Within HSE06, RhLi3O4 (Cmmm) (+1% (010) biaxial strain) is found to have a magnetic moment of 0.00 μB per atom.
Within r2SCAN+rVV10, Cu2Co (P-62m) (with the lattice vectors of CoAl2) is found to have a magnetic moment of 0.66 μB per atom.
Au2EuSrP2 (Imm2) (with the lattice vectors of SrCaAu2P2) was studied in GGA-PBEsol, where its magnetic moment equals 1.17 μB per atom.
Pb2FeNbO6 (P4/mmm) was studied in GGA-PBEsol, where its magnetic moment equals 0.34 μB per atom.
NiAuO2 (P6_3/mmc) was studied in GGA-PBEsol, where its magnetic moment equals 0.21 μB per atom.
AlNi6Si (P4/mmm) was studied in r2SCAN+SOC, where its magnetic moment equals 0.15 μB per atom.
Within optB88-vdW, MnY2Mg3 (P4/mmm) is found to have a magnetic moment of 0.52 μB per atom.
MoCs2OBr5 (I4mm) (+3% (001) biaxial strain) was studied in PBEsol+U, where its magnetic moment equals 0.11 μB per atom.
Ba2LaRuO6 (R-3) (-1% uniaxial strain along [0001]) was studied in GGA-PBEsol (remark: not the ground state), where its magnetic moment equals 0.30 μB per atom.
Within HSE12, VLaNaO4 (P4/nmm) (-1.5% strain applied along the [001] axis) (remark: not the ground state) is found to have a magnetic moment of 0.14 μB per atom.
Within B3LYP, CoKO2 (P4/nmm) (remark: not the ground state) is found to have a magnetic moment of 1.00 μB per atom.
RhVSb (F-43m) was studied in optPBE-vdW, where its magnetic moment equals 0.33 μB per atom.
Bi2AuRuO6 (R3) was studied in HSE06, where its magnetic moment equals 0.30 μB per atom.
Within HSE06, ThCr2Si2-type Ir2GdSi2 (-1% (001) biaxial strain) is found to have a magnetic moment of 0.00 μB per atom.
Within PBEsol+SOC, IrEuGe2 (R-3m) is found to have a magnetic moment of 1.65 μB per atom.
ordered Ni2Sn0.5Si0.5O4 (F-43m) (at a pressure of 8 GPa) was studied in r²SCAN, where its magnetic moment equals 0.57 μB per atom.
Co8B3C (P422) was studied in MS0, where its magnetic moment equals 0.86 μB per atom.
BaCu3O4 (Cmmm) (+3% uniaxial strain along [001]) was studied in r²SCAN, where its magnetic moment equals 0.12 μB per atom.
Within LDA+U, PdCuSr2Cl8 (Fmmm) (remark: not the ground state) is found to have a magnetic moment of 0.08 μB per atom.
Within PBEsol0, Mn3MgSTe3 (Amm2) (remark: not the ground state) is found to have a magnetic moment of 1.88 μB per atom.
CoRhYP2 (I-4m2) (with the lattice vectors of CaRhCoP2) was studied in PBEsol+SOC, where its magnetic moment equals 0.20 μB per atom.
Within GGA-PBEsol, Cr2Sr2OTe2F2 (I4/mmm) (at a pressure of 12 GPa) is found to have a magnetic moment of 0.46 μB per atom.
Within AM05+SOC, hexagonal iron germanide (P6/mmm) (-3% (10-10) biaxial strain) is found to have a magnetic moment of 0.62 μB per atom. As measured, unstrained FeGe (cubic B20, P213) has a saturation moment per atom of 0.5 μB.
Within GGA-PBEsol, MnSr2O2Cl2 (I4/mmm) (+1.6% strain applied along the [001] axis) is found to have a magnetic moment of 0.60 μB per atom.